Calculated properties

TaSiC2 (space group P63mc) ([1-100] axis strained uniaxially by +3%) was studied in PBE, where its atomic volume equals 12.6 Å3/atom. Within rSCAN, Mn2SeTe (space group P2/m) is found to have a total magnetic moment per atom of 0.00 μB per atom. Ga2AlN3 (space group P3m1) was studied in GW (G0W0@PBE), where its calculated minimum vertical band gap equals 3.821 eV. Measurements on Ga2AlN3 (alloy, P63mc) find a band gap of 4.09 eV (film, photoluminescence peak). RuWC2 (space group P3m1) was studied in PBE, where its formation energy from the elements equals 0.53 eV per atom. Within r²SCAN+SOC, MgSnSiO5 (space group Amm2) (under uniaxial strain of +2.4% in the [001] direction, other dimensions fixed) (remark: doubtful) is found to have a hole conductivity effective mass (directional harmonic mean) of 2.763 m_e. Within PBEsol, TiMnGa2 (space group Cmmm) (biaxially strained by +2.25% in the (001) plane, cell otherwise fixed) is found to have a total magnetic moment per atom of 0.61 μB per atom. Within LDA, WTiS3Se (space group Cm) (remark: doubtful: it includes the strain energy of another functional's geometry) is found to have a formation energy from the elements of -1.18 eV per atom. Within PBE+D3(BJ), demicheleite-(I) (BiSI) is found to have an atomic volume of 29.9 Å3/atom. In experiments on it, the volume is 29.62 Å³/atom (diffraction). Within HSE06, SnGeTi2O8 (space group Pmmm) is found to have a calculated E_g of 3.05 eV. ScInN2 (space group P4/mmm) (under uniaxial strain of -1.5% in the [100] direction, other dimensions fixed) was studied in PET-MAD-S 1.6 (machine-learned potential) (remark: without LO-TO splitting), where its highest phonon wavenumber at q = 0 (without LO–TO splitting) equals 520 1/cm. InGaN2 (space group R3m) was studied in PBEsol, where its atomic volume equals 13.4 Å3/atom. Within LDA, Ag3P (space group Pmm2) (remark: doubtful) is found to have a mean Fermi velocity ⟨v_F⟩ of 7.407 10⁵ m/s. Within PBE, CuGaSiO4 (space group Cc) (biaxial ε_∥ = +3%, (001) plane) is found to have a strain energy of 9.402 meV/atom and a mean in-plane normal stress in the tension-positive convention of 4.032 GPa. Within r2SCAN, KLaZr2O6 (space group I-42m) is found to have a calculated minimum vertical band gap of 4.218 eV. Within GFN1-xTB (tight binding), Cu3AgBr4 (space group P-43m) (biaxial ε_∥ = -2%, (001) plane) is found to have a calculated minimum vertical band gap of 2.093 eV. Within PBE, CaTi2SnS6 (space group P4/mmm) is found to have a ρ_calc of 3.479 g/cm^3, a ⟨d_NN⟩ of 2.565 Å, a unit cell dimension a of 4.738 Å, a c-axis lattice parameter of 9.502 Å and an average distance from the Ca site to its 12 nearest neighbors of 3.349 Å.